DFT results

orpiment (As2S3) (P21/c) by DFT (PBE) (remark: it relaxed far from the starting structure) -> atomic volume 29.4 A^3/atom [measured: volume = 23.38 Å³/atom (diffraction)]
HgPt (P4/mmm) by DFT (r2SCAN) -> ΔHf -0.01 eV atom⁻¹
orthorhombic GaNdO3 by PBEsol, harmonic, on the crystal relaxed again in that (remark: without LO-TO splitting) -> maximum zone-center phonon frequency (no LO-TO splitting) 668 cm⁻¹
AlB2-type ZrB2 (P6/mmm) by PBE0 -> isotropic modulus of rigidity 258 GPa, E (polycrystalline average) 579 GPa, isotropic Poisson's ratio 0.120, elastic modulus C11 617 GPa, elastic modulus C12 51.8 GPa, elastic modulus C13 120 GPa [measured: shear modulus = 220 GPa (ceramic, >95% dense), Young's modulus = 503 GPa (hexagonal), Poisson's ratio = 0.15 (hexagonal), C11 = 567.8 GPa (single crystal, 300 K), C12 = 57 GPa (hexagonal), C13 = 120.5 GPa (single crystal, 300 K)]
scheelite-type BaWO4 (I41/a) by HSE06, corrected for spin-orbit coupling -> ΔHf -2.68 eV atom⁻¹ [measured: formation enthalpy = -407.7 kcal/mol (298 K)]
BaSn2S5 (Pccn) by RPBE -> ΔHf -0.79 eV atom⁻¹
Cd4As2I3 (Pa-3) by r2SCAN+rVV10 -> cohesive energy E_coh 2.20 eV atom⁻¹
alpha-LiIO3, on the r2SCAN structure by r2SCAN with independent particles and HSE06's gap, at 589 nm -> refractive index (RI) 1.96, birefringence 0.227 [measured: refractive index = 1.86 (single crystal), size of the birefringence = 0.1406 (α, single crystal, at 1060 nm)]
InI (Cmcm) by HSE06, corrected for spin-orbit coupling -> calculated energy band gap 1.77 eV
rock-salt YbS by DFT (r2SCAN) -> K0 70 GPa [measured: bulk modulus = 72 GPa]
CuAs2O4 (P42/mbc) by DFT-LDA -> highest Γ-point phonon frequency including LO-TO splitting 767 cm⁻¹
NaCl-type BaS by DFT (PBE) -> elastic modulus C33 89.9 GPa, elastic modulus C44 18.7 GPa, elastic modulus C66 18.7 GPa